Calculated properties

When Ba₂ZnN₂ (I4/mmm, no. 139) is calculated with HSE06, the calculated electronic band gap is 1.24 eV.
We ran RPBE on the (0001) face of hafnium indium carbide MAX phase (P6₃/mmc, no. 194) and found that its ΔE_N (RPBE) is -2.41 eV.
We ran r²SCAN on the (321) face of A-site-ordered perovskite CaPd₃V₄O₁₂ and found that its E_surf is 0.86 J/m^2.
We ran r2SCAN+rVV10 on a neutral Cd-site vacancy in CuCd₂GaSe₂S₂ (Cm, no. 8) (Cd-rich conditions) and found that its formation energy is 1.31 eV.
When La₄Ni₃Au (Pmm2, no. 25) is calculated with r²SCAN, the volume is 24.0 Å3/atom.
When the (011) face of kotoite-type manganese orthoborate is calculated with r2SCAN+U, the H₂O adsorption energy at a metal or metalloid cation site is -0.79 eV, the NH₃ adsorption energy at a metal or metalloid cation site is -0.79 eV and the adsorption energy difference (H₂O minus NH₃) at a metal or metalloid cation site is 0.00 eV.
When Ca₄N₂S (Pnma, no. 62) is calculated with r2SCAN+rVV10, the formation energy is -1.47 eV per atom.
When the (011̄2) face of Fe₅Si (P3̄m1, no. 164) is calculated with r²SCAN, the E_surf is 2.28 J/m^2.
We ran r²SCAN on the (110) face of Cu₂BeSnTe₄ (I4̄, no. 82) (remark: may be polar) and found that its E_surf is 0.43 J/m^2.
We ran r2SCAN+rVV10 on InSb₂Se (P4/mmm, no. 123) and found that its volume is 26.9 Å3/atom.
When Lu₃InN₂ (P6₃/mmc, no. 194) is calculated with r²SCAN, the net spin moment is 0.00 Bohr magnetons per atom.
We ran r²SCAN on BaPt2SnBi (P21/m) and found that its net spin moment is 0.00 Bohr magnetons per atom.
We ran LDA on the (101̄4) face of Li₂Mg₂Cu (R3̄m, no. 166) and found that its E_surf is 0.91 J/m^2.
When YAlN₂ (Pmc2₁, no. 26) is calculated with HSE06, the minimum vertical separation between the two lowest conduction bands near the CBM (HSE06, up to 5 eV) is 1.31 eV.
When NdTeSe₂ (Cmcm, no. 63) is calculated with optB86b-vdW, the interlayer sliding barrier is 3.16 meV/Å^2 and the barrier height for layer gliding (at the higher-barrier gap where there are two) is 3.16 meV/Å^2.
We ran r2SCAN+rVV10 on dicesium disulfide (Cs₂S₂) (Immm, no. 71) and found that its STH level depth is 0.81 eV and its hole self-trapping energy is 0.225 eV.
When ordered W₀.₈₇₅Mo₀.₁₂₅Se₂ (P6̄m2, no. 187) is calculated with r2SCAN+rVV10, the incompressibility is 52 GPa.
When the (013) face of BaPt₂SnSb (P2₁/m, no. 11) is calculated with r²SCAN, the work function φ is 3.59 eV.
We ran r²SCAN on the (100) face of Nd₅Ni₆In₁₁ (Cmmm, no. 65) (spin-restricted) and found that its E_surf is 1.17 J/m^2.
We ran r2SCAN+rVV10 on ZrSnS₃ (Pnma, no. 62) and found that its formation energy is -1.30 eV per atom.
When YFe₅Al₇ (Imm2, no. 44) is calculated with r²SCAN, the volume is 14.5 Å3/atom.
When KPd₂Hg₃ (Cmcm, no. 63) is calculated with r²SCAN, the net spin moment is 0.00 Bohr magnetons per atom.
We ran r²SCAN on the (112̄2) face of KTiIO₆ (P312, no. 149) and found that its E_surf is 0.56 J/m^2.
When TiS2 (C2/m) is measured, the volume is 39.12 Å³/atom (diffraction). We ran HSE06+D3 on titanium disulfide (TiS₂) (R3̄m, no. 166) and found that its volume is 19.7 Å3/atom.
When the (010) surface of Hf5ZrN5 (C2/m) is calculated with r²SCAN (remark: on (010), with the saddle 0.59 eV below the gas), the dissociative adsorption barrier of gas-phase H₂O (r2SCAN) is 0.00 eV.
We ran r2SCAN+rVV10 on Ag₂MgSiTe₄ (I4̄2m, no. 121) and found that its volume is 30.8 Å3/atom.
When beta-hafnium molybdate is calculated with r²SCAN, the incompressibility is 107 GPa.
We ran r2SCAN+U+rVV10 on Ni₅O₆ (C2/m, no. 12) and found that its incompressibility is 172 GPa.
When Ag₂Te₄O₁₁ (P1̄, no. 2) is calculated with an optimally tuned hybrid (PBE-based), the tuned short-range Hartree–Fock exchange fraction is 44.8 % and the position variance ⟨r²⟩ − ⟨r⟩² of the tuning Wannier function is 0.70 Å².
We ran a search for surface states (r2SCAN) on Sr2YSbO6 (P21/c) (face: (1 0 -1)) and found that its calculated surface band gap is 2.89 eV.
When K₂SiSe₃ (P1̄, no. 2) is calculated with r2SCAN+rVV10, the net spin moment is 0.00 Bohr magnetons per atom.
We ran r²SCAN on the (010) face of Li₄Sn₃Se₈ (C2/m, no. 12) and found that its E_surf is 0.25 J/m^2.